| crystal | symmetry | system | method | remark | calculated band gap [eV] | expt. |
|---|---|---|---|---|---|---|
| K3RbF4 | Cmmm | - | DD-RSH-CAM | - | 12.48 | - |
| LaCuOS | P4/nmm | at 5 GPa | WC | - | 1.52 | LaCuOS (tetragonal layered LaCuOS-type, P4/nmm) at ambient pressure: band gap 3.14 eV (powder, optical absorption edge) |
| Y2WN4 | Fddd | - | DFT-LDA | - | 1.00 | - |
| TeO₃ | R3̄c | +1.6% uniaxial strain along [0001] | DD-PBE0 | - | 3.04 | unstrained TeO3 (VF3-type rhombohedral (phase I, beta-TeO3), R-3c): band gap 3.25 eV (powder) |
| A15 V₃Ge | - | - | TM | - | 0.00 | band gap 0 eV (a metal, no gap) |
| potassium sodium phosphide K₂NaP | F4̄3m | - | DFT (PBEsol) | - | 0.97 | - |
| ordered RbVBr₀.₅Cl₂.₅ | Amm2 | - | r2SCAN meta-GGA | not the ground state; doubtful: the run may have ended in a false, metastable or unconverged electronic or spin state | 0.00 | - |
| InSiS₃ | P3̄1m | - | rev-vdW-DF2 | - | 1.03 | - |
| InGa2P2As | I-4m2 | - | HSE06 hybrid DFT | - | 1.60 | - |
| Sr2ZrAlO6 | Fm-3m | on the lattice of Sr2TiAlO6 | WC | - | 0.00 | - |
| silver copper oxide AgCuO₂ | Pmmm | - | HSEsol+SOC | doubtful: the run may have ended in a false, metastable or unconverged electronic or spin state | 0.00 | - |
| Cu₂ZnSiS₂Se₂ | Fmm2 | at 6 GPa | DFT (PBEsol) | - | 1.06 | - |
| Ga₃BP₄ | R3m | +2% uniaxial strain along [0001], other dimensions held | DFT (PBEsol) | - | 0.76 | - |
| calcium rhenium fluoride CaReF₆ | R3̄ | +2% biaxial strain in the (11-20) plane, other dimensions held | HSE06 hybrid DFT | - | 4.04 | - |
| ordered AuAlSe₁.₅S₀.₅ | P1 | - | HSE06 hybrid DFT | - | 1.37 | - |
| lanthanum nickel germanide La₂Ni₃Ge | P6̄m2 | +1% biaxial strain in the (0001) plane, other dimensions held | HISS+SOC | - | 0.00 | - |
| scandium cobalt nickel boride ScCoNi₂B₂ | Cccm | - | HSE06 hybrid DFT | - | 0.00 | - |
| Ti3In2Al | P4/mmm | on the lattice of Sc3In2Al | rMS-RPBEl | - | 0.00 | - |
| Ni-Co-Pd compound Ni₂Co₃Pd | P6̄m2 | -1.5% biaxial strain in the (11-20) plane | optB88-vdW | - | 0.00 | - |
| ScSeF | C2/m | +1.5% biaxial strain in the (001) plane | GW (G0W0@r2SCAN) | - | 3.37 | - |
| scandium silicide Sc₂Si | P6̄2m | on the lattice of Ti2Si | OFR2 | - | 0.00 | - |
| W2IrCu | Fmmm | - | optB88-vdW | - | 0.00 | - |
| ordered SnS₀.₇₅Se₀.₂₅ | P4/mmm | on the lattice of Pb4S3Se | AM05 | - | 0.00 | SnS0.75Se0.25 (alloy, orthorhombic, Pnma): smallest direct gap 1.2 eV (film, UV-Vis transmission) |
| Ga2Te5 | I4/m | -2.4% biaxial strain in the (001) plane | DD-PBE0 | - | 1.19 | Ga2Te5 (I4/m): smallest direct gap 1.36 eV (film, optical absorption corrected for scattering) |